{"formula": "Ni2B", "sg": "I4/mcm", "case": "(100) surface plane, 5.0 Å slab", "xc": "r2SCAN meta-GGA", "surface energy [J m-2]": 2.86}
{"formula": "MgCd3Hg2Zn2Te8", "sg": "C2", "xc": "DFT (PBE)", "volumetric mass density [g/cc]": 5.785, "⟨d_NN⟩ [Å]": 2.752, "lattice parameter a [Å]": 9.194, "length of lattice vector b [Å]": 13.00, "unit cell dimension c [Å]": 9.197, "lattice parameter β (conventional cell) [°]": 90.00}
{"formula": "NbMoN2", "sg": "P-6m2", "xc": "DFT (PBEsol)", "remark": "without LO-TO splitting", "maximum zone-center phonon frequency (no LO-TO splitting) [cm⁻¹]": 642}
{"formula": "TiCu", "sg": "P-6m2", "case": "(11-20) surface plane, 4.0 Å slab", "xc": "DFT (PBEsol)", "vacuum work function [eV]": 3.67}
{"formula": "Pb3ZrTi2O9", "sg": "Pm", "case": "Sb substituting for Pb (4-fold site), 1 in 6", "xc": "DFT (PBE)", "maximum atom-resolved spin moment [Bohr magnetons]": 0.367}
{"formula": "VCo2Al", "sg": "Fm-3m", "case": "(110) surface plane, 8.0 Å slab", "xc": "DFT (PBEsol)", "⟨d_NN⟩ [Å]": 2.357, "film thickness (nucleus to nucleus) [Å]": 6.364, "shortest interatomic distance [Å]": 2.273}
{"formula": "CdHgZnSe3", "sg": "Imm2", "case": "Ga at the Hg position, on 1 of 5 sublattice sites", "xc": "DFT (PBEsol)", "lattice parameter a [Å]": 4.205, "length of lattice vector b [Å]": 4.172, "unit cell dimension c [Å]": 17.94, "average bond length at the dopant site (4 nearest neighbors) [Å]": 2.472, "ΔV_atom/V_atom [%]": -0.618}
{"formula": "Rh2CoCu3Ni2", "sg": "Fmm2", "xc": "DFT (PBEsol)", "magnetization M [μB per atom]": 0.46}
{"formula": "Bi2Te3", "sg": "R-3m", "xc": "r2SCAN+D3(BJ)", "remark": "doubtful: it includes the strain energy of another functional's geometry", "enthalpy of formation [eV/atom]": -0.26, "experiment": "formation enthalpy -79.21 kJ/mol (powder, 298 K, EMF of concentration cells)"}
{"formula": "SrCaSTe", "sg": "R3m", "case": "(11-20) surface plane, 11.0 Å slab", "xc": "DFT (PBE)", "electron affinity (EA) [eV]": 2.56}
{"formula": "MgAg2La", "case": "thin (110)-oriented layer, ca. 10 Å thick, in the ordered crystal's own setting, outermost La sites occupied by Y", "xc": "r2SCAN meta-GGA", "N(E) within ~0.2 eV of E_F [states/eV per atom]": 0.721}
{"formula": "GaSe", "case": "ultrathin sheet", "xc": "HSE06@PBE", "electron affinity (EA) [eV]": 3.47}
{"formula": "YC6", "sg": "P63/mmc", "case": "neutral C-site vacancy, 42-atom host supercell, C-rich regime", "xc": "PET-OMAD-S (machine-learned potential)", "defect formation energy [eV]": 2.05}
{"formula": "orthorhombic PtSi", "sg": "Pnma", "case": "(001) surface, 15.0 Å film", "xc": "DFT (PBE)", "calculated band gap [eV]": 0.00, "experiment": "bulk PtSi (B31, Pnma): band gap 0 eV (a metal, no gap)"}
{"formula": "chalcopyrite CdGeAs2", "sg": "I-42d", "case": "(110) surface plane, 8.4 Å slab", "xc": "PW91", "electron affinity (EA) [eV]": 4.31}
{"formula": "α-cristobalite SiO2", "case": "(001) surface plane, 7.0 Å slab", "xc": "HSE06@PBE", "calculated band gap [eV]": 5.50, "experiment": "bulk SiO2 (phase not stated): band gap 9.0 eV (indirect)"}